Formula & Symmetry & Case & Functional & Result & observed \\
\hline
NaTaO3 & R3c & - & DFT (PBEsol) & computed VBM–CBM gap 2.82 eV & NaTaO3 (perovskite, Pnma): band gap 4.0 eV (powder, solid-state synthesis at 850 °C) \\
cesium tantalum tungsten nitride (CsTaWN4) & P63, #173 & temperature: 300 & Boltzmann equation in PET-OMAD, on a structure that the potential relaxed and DFT didn't & off-diagonal share of the lattice thermal conductivity at 300 K in an MLIP-based BTE calculation 28 %; fraction of the scattering of heat-carrying phonons arising from four-phonon (4ph) processes at 300 K in a Boltzmann transport calculation with a machine learning interatomic potential (MLIP) 28 %; phonon MFP at 50% of cumulative κL at 300 K from the Boltzmann transport equation with an MLIP 3.1 nm & - \\
lithium strontium phosphide (LiSrP) & Pnma, #62 & - & r²SCAN, of the electrons alone & birefringence 0.042; index of refraction 2.660 & - \\
Sr-Rh-Sn compound SrRhSn2 & Cmcm, #63 & - & r2SCAN meta-GGA & theoretical density 7.26 g/cm3; decomposition energy (negative if stable) -7 meV atom⁻¹; cohesive energy per atom 4.12 eV per atom; N(EF) 0.43 per eV per atom & - \\
zinc indium oxide (Zn3In2O6) & R3m, #160 & - & r2SCAN meta-GGA & magnetic moment 0.00 Bohr magnetons per atom & - \\
potassium barium iridium hydride (KBaIrH6) & F-43m, #216 & - & HSE06 hybrid DFT & computed VBM–CBM gap 4.37 eV & - \\
silver gold bromide (AgAuBr4) & Ibam, #72 & - & r²SCAN+rVV10 & magnetic moment 0.00 Bohr magnetons per atom & - \\
ordered K2Cd0.5Zn0.5Pb & C2/m, #12 & - & HSE06 hybrid DFT & computed VBM–CBM gap 0.33 eV & - \\
RbBF4 & F-43m, #216 & - & r²SCAN+rVV10 & computed smallest valence-to-conduction band separation at the same k-point 7.96 eV & - \\
NaKTeS2 & Cmc21, #36 & - & r²SCAN+rVV10 & theoretical density 3.20 g/cm3; decomposition energy (negative if stable) 49 meV atom⁻¹; cohesive energy per atom 3.03 eV per atom & - \\
Tl4PbTe3 & I4/mcm & - & r²SCAN+rVV10 & volume 32.3 Å3/atom & volume 31.96 Å³/atom (diffraction) \\
lithium platinum phosphide (Li2PtP) & P3m1, #156 & - & r2SCAN meta-GGA & magnetic moment 0.00 Bohr magnetons per atom & - \\
Ca-Cd compound CaCd3 & Pm-3m, #221 & - & DFT (PBEsol) & resistivity ρ at 300 K 15.9 μΩ cm & - \\
rubidium thallium selenide (RbTlSe) & Pnma, #62 & - & the Bethe-Salpeter equation (on r²SCAN's bands) & BSE binding energy of the lowest singlet exciton 0.387 eV; E(S1) − E(T1) 75.6 meV & - \\
titanium cobalt silicide (Ti2Co3Si) & R-3m, #166 & - & r2SCAN meta-GGA & magnetic moment 0.00 Bohr magnetons per atom & - \\
Sc2CN & R-3m, #166 & - & r2SCAN meta-GGA & volume 12.2 Å3/atom & - \\